{"formula": "NiAs-type BaO", "sg": "P63/mmc", "xc": "HSE06 hybrid DFT", "theoretical energy gap [eV]": 3.8, "measured": "BaO (Fm-3m): band gap 3.95 eV"}